6H-RbMgCl3: theory against experiment

Volume. Measurements give 25.54 Å³/atom (diffraction). Calculations give 25.01 Å³/atom with r2SCAN+rVV10.

Density. Experiment gives 2.77 g/cm³ (6H, single crystal). Calculations give 2.87 g/cm³ with r2SCAN+rVV10.